First-principles data

Q: What does the bands' velocities (r2SCAN, with PBEsol's spin-orbit correction) give for LuPd<sub>2</sub>Au<sub>2</sub> [Cmmm, #65] (spin-orbit: if heavy)?
A: The r²SCAN intraband plasma frequency with spin-orbit coupling correction, if any is 3.87 eV.

Task: estimate the HSE06 result for TmCuZnS<sub>3</sub> [R3m, #160] (remark: 4f levels left out).
Answer: calculated band gap E<sub>g</sub> 1.87 eV

Q: What does r2SCAN give for D019 Fe3Sn [P63/mmc]?
A: The E<sub>f</sub> is 0.07 eV per atom.

Task: estimate the r2SCAN+U result for MnZr(BO<sub>3</sub>)<sub>2</sub> [R-3, #148].
Answer: shear modulus 67 GPa and elastic modulus (E) 174 GPa

Task: estimate the Boltzmann equation in r2SCAN result for K<sub>7</sub>GeO<sub>4</sub>(PO<sub>4</sub>) [P2<sub>1</sub>, #4] (temperature: 300).
Answer: r²SCAN-calculated mean κ<sub>ph</sub> at room temperature 0.75 W/m-K, lowest principal lattice thermal conductivity at room temperature from the phonon Boltzmann equation with r2SCAN force constants 0.71 W/m-K, anisotropy factor κ<sub>lat</sub>(max)/κ<sub>lat</sub>(min) at room temperature from the BTE with the r2SCAN meta-GGA 1.13, mean relative phonon linewidth at room temperature (BTE, r2SCAN) 6.45 % and fractional contribution of intermode tunnelling to κ<sub>ph</sub> at room temperature from the phonon Boltzmann equation in r2SCAN 54.03 %

Task: estimate the r2SCAN result for the λ-LaBO<sub>3</sub> (211) surface.
Answer: γ<sub>surf</sub> 0.88 J/m2

Q: What does r2SCAN+U give for Cu2WO4 [I41/amd]?
A: The volume is 14.6 Å³ per atom.
As measured, Cu2WO4 (P1) has a volume of 12.58 Å³/atom (diffraction).

Task: estimate the r2SCAN result for the Q-phase NaNbO<sub>3</sub> (010) surface.
Answer: γ<sub>surf</sub> 0.91 J/m2

Task: estimate the r2SCAN result for Na<sub>6</sub>Cd<sub>9</sub>TiSn<sub>2</sub>O<sub>18</sub> [C2, #5] (temperature: 300).
Answer: lattice thermal conductivity along the c axis at room temperature (BTE, r2SCAN) 1.35 W/m-K

Q: What does r2SCAN+D4 give for the SiB<sub>2</sub>C<sub>4</sub>SOClF<sub>27</sub> (1-21) surface [P1, #1]?
A: The γ<sub>surf</sub> is 0.06 J/m2.

Task: estimate the r2SCAN result for the CsNb<sub>3</sub>O<sub>8</sub> (100) surface [P2<sub>1</sub>/m, #11].
Answer: IP 6.70 eV

Task: estimate the r2SCAN+U result for InMoO<sub>3</sub> [R-3, #148].
Answer: volume 12.5 Å³ per atom

Q: What does PBEsol give for InBi [P4/mmm, #123]?
A: The volume is 28.6 Å³ per atom.
Experiment gives InBi (P4/nmm) a volume of 29.88 Å³/atom (diffraction).

Task: estimate the PBEsol result for the W<sub>2</sub>Mo<sub>5</sub>Tc<sub>4</sub>RuAl<sub>2</sub> (001) surface [P4/mmm, #123].
Answer: γ<sub>surf</sub> 2.43 J/m2

Q: What does r2SCAN give for Hf<sub>2</sub>Zr<sub>2</sub>CN<sub>3</sub> [R-3m, #166]?
A: The volume is 12.1 Å³ per atom.

Q: What does HSE06 give for TiPtSi [F-43m, #216]?
A: The calculated band gap E<sub>g</sub> is 1.68 eV.

Task: estimate the HSE06 result for Pd<sub>2</sub>Ga<sub>2</sub>O<sub>7</sub> [C2/m, #12].
Answer: calculated band gap E<sub>g</sub> 2.44 eV

Q: What does r2SCAN give for Te<sub>2</sub>SeO<sub>7</sub> [Pmn2<sub>1</sub>, #31]?
A: The electronic dielectric constant is 3.97.

Q: What does Boltzmann equation in PET-MAD, on a structure that the potential relaxed and DFT didn't give for BaMgTaN<sub>3</sub> [Cmcm, #63] (temperature: 300)?
A: The mean lattice thermal conductivity κ<sub>L</sub> at room temperature (BTE, machine learning potential) is 11.98 W/m-K, the maximum directional lattice thermal conductivity κ<sub>lat</sub> at room temperature (BTE with MLIP force constants) is 15.22 W/m-K, the Boltzmann-transport lattice thermal conductivity κ<sub>l</sub> along the poorest-conducting direction at room temperature from a machine-learned force field is 9.70 W/m-K, the MLIP-based Boltzmann-transport lattice thermal conductivity anisotropy (highest/lowest direction) at room temperature is 1.57, the orientation-averaged phonon thermal conductivity at room temperature excluding phonon-isotope scattering (BTE with MLIP force constants) is 12.08 W/m-K and the MLIP-BTE average phonon linewidth normalized by frequency at room temperature is 1.36 %.

Task: estimate the r2SCAN result for CsYNi<sub>4</sub>Hf<sub>4</sub>Te<sub>10</sub> [Cm, #8].
Answer: ρ<sub>calc</sub> 5.56 g/cm³, formation energy with respect to competing phases 38 meV/atom and cohesive energy 4.53 eV per atom

Task: estimate the a learned potential result for ordered Na<sub>0.5</sub>Li<sub>0.5</sub>BC [P6<sub>3</sub>/mmc, #194] (pair: Li Na).
Answer: lowest two-atom swap energy from a machine-learned potential (MLIP-relaxed cells, no DFT relaxation) 0.71 eV and machine-learned potential energy difference, lowest competing ordering minus the given structure, in cells relaxed by that potential and not by DFT (smallest cells, or any size if clearly below that structure) 5 meV/atom

Q: What does AMSET without the carriers' screening of phonons (r2SCAN's bands fitted to HSE06's, with spin-orbit coupling) give for KMo2O4 [P-1] (temperature: 900, bands: hse06, carriers: electrons, doping: 19)?
A: The AMSET-calculated electron mobility μ<sub>e</sub> at 900 K is 0.0 cm2/V·s, the AMSET electron mobility along the second-best axis at 900 K is 0.0 cm2/V·s, the polar optical phonon (POP) fraction of intrinsic electron scattering at 900 K is 92 %, the Fröhlich scattering rate for electrons in the pristine material at 900 K is 788.5 per ps, the μ<sub>e</sub> (n = 10¹⁹ cm⁻³, 900 K, AMSET) is 0.0 cm2/V·s and the electron conductivity σ<sub>n</sub> at 900 K (10¹⁹ electrons/cm³, AMSET) is 1 S/cm.

Q: What does HSE06+D3 give for HgBeTe2 [I-42d]?
A: The volume is 26.5 Å³ per atom.

Task: estimate the r2SCAN+rVV10 result for NaIrSe<sub>2</sub> [P-3m1, #164].
Answer: shear modulus 39 GPa and elastic modulus (E) 98 GPa

Task: estimate the r2SCAN result for SnSe [P2<sub>1</sub>3, #198].
Answer: volume 29.4 Å³ per atom
In experiments on SnSe (Fm-3m), the volume is 27.27 Å³/atom (diffraction).

Q: What does HSE06 give for FeGa<sub>2</sub>N<sub>3</sub> [Cmc2<sub>1</sub>, #36]?
A: The calculated E<sub>g</sub> (direct) is 3.58 eV.

Q: What does r2SCAN give for Ac<sub>3</sub>NbO<sub>7</sub> [Cmm2, #35]?
A: The volume is 16.7 Å³ per atom.

Task: estimate the r2SCAN+rVV10 result for DySb [Fm-3m] (remark: 4f moments left out).
Answer: net magnetization 0.00 μB/atom
When DySb (Fm-3m) is measured, the saturation moment per atom is 5 μB (tetragonally distorted rocksalt, field-induced ferromagnetic, single crystal, 1.8 K, magnetisation).

Q: What does isotropic Eliashberg theory in r2SCAN give for Ti4C3 [Cmmm] (spin-orbit: if heavy)?
A: The isotropic Eliashberg T<sub>c</sub> (r2SCAN, SOC-corrected where applicable) is 0.0 K.

Task: estimate the r2SCAN result for Bi<sub>2</sub>O(SeO<sub>4</sub>)<sub>2</sub> [C2/m, #12].
Answer: ρ<sub>calc</sub> 5.61 g/cm³ and cohesive energy 3.67 eV per atom

Q: What does r2SCAN's bands fitted to HSE06's (with spin-orbit coupling) give for AuBr [F-43m, #216]?
A: The HSE06+SOC band gap of the bands used (negative for band overlap) is 0.30 eV.

Q: What does r2SCAN+rVV10 give for Ba<sub>2</sub>CdTe<sub>3</sub> [Pnma, #62]?
A: The E<sub>f</sub> is -1.59 eV per atom.